Calculated properties

According to r²SCAN+rVV10, a two-dimensional crystal of Hf2VS4Se2 (space group C2/m) (1 layer) has a total magnetic moment per atom of 0.11 μ_B/atom.
According to SCAN0, Ba3Mn2WO9 (space group P-3m1) (remark: doubtful) has a computed maximum gap around the Fermi energy of 1.199 eV and a computed gap between the highest occupied and lowest unoccupied levels of 1.199 eV.
At the r2SCAN meta-GGA level, PdPtNi6B4 (space group Amm2) shows an electronic DOS in a window of about ±0.4 eV centered on the Fermi energy of 0.573 states/eV per atom and a ΔH_mix relative to PdNi3B2 (Fmm2) and PtNi3B2 (Fmm2) of -0.475 meV/atom.
At the DFT-LDA level, a neutral Ge vacancy (site 2 of 3) in FeGe3 (space group P-1) (32-atom cell) shows a computed gap between the highest occupied and lowest unoccupied levels of 0.000 eV.
According to vdW-DF-cx, Ag3AuAl4S2Te6 (space group P1) (remark: doubtful: it includes the strain energy of another functional's geometry) has a formation energy of -0.35 eV atom⁻¹.
At the DFT-LDA level, Y2NiN2 (space group I4/mmm) shows an electronic DOS in a window of about ±0.4 eV centered on the Fermi energy of 0.328 states/eV per atom.
At the HSE06 hybrid DFT level, Rb2CuVS4(010) (space group Fddd) (9.9 Å film) shows an ionisation energy of 4.94 eV.
At the DFT (PBEsol) level, a La-on-Y substitution (La_{Y}) in YRh2PtB (space group P2/m) (1 in 6) shows a substitution energy E_sub of 0.58 eV.
According to DFT-LDA, a neutral vacant Ta site (Va_{Ta}) in ScZrTaO6 (space group P4_2nm) (36-atom cell) has a total spin moment ms of the cell of 5 μB and a largest local spin magnetic moment μ_spin of 1.023 μB.
At the r²SCAN+D3(BJ) level, a two-dimensional crystal of Zr2TiS4Se2 (space group Cm) (2 layers) (remark: doubtful) shows a cleaving energy of 0.38 J m-2.
At the EAM (force field) level, CoAl5(11-20) (space group P-3m1) (8.4 Å film) shows a surface energy of 1.50 J m-2.
According to N12, PdNi2Si4(10-11) (space group R-3m) (12.6 Å film) has an electronic DOS in a window of about ±0.2 eV centered on the Fermi energy of 0.385 states/eV per atom.
According to HSE06 hybrid DFT, a P-on-C substitution (P_{C}) (next to 6 Ti) in Ti3NbC2N2 (space group R3m) (1 in 8) has an electronic DOS in a window of about ±0.4 eV centered on the Fermi energy of 0.272 states/eV per atom.
According to DFT (PBEsol), CaPd2InGa(100) (space group P4/nmm) (4.3 Å film) has a surface energy of 0.99 J m-2.
Experimentally, MnCo2Al (Fm-3m) has a saturation moment per atom of 0.99 μB (polycrystal, 5 K, SQUID magnetometry). According to DFT (PBEsol), MnCo2Al (space group Fm-3m) has a total magnetic moment per atom of 1.00 μ_B/atom.
At the PET-OMat-S (machine-learned potential) level, Ta3TiC2Sn2(11-20) (space group P3m1) (6.4 Å film) shows a surface energy of 1.95 J m-2.